crystal & space group & method & calculated VBM–CBM gap [eV] & experiment \\
\hline
stannous iodide & #12 & optB88-vdW & 1.56 & optical gap = 2.57 eV (the direct exciton band, at 13 K, by polarised reflectivity, on a single crystal) \\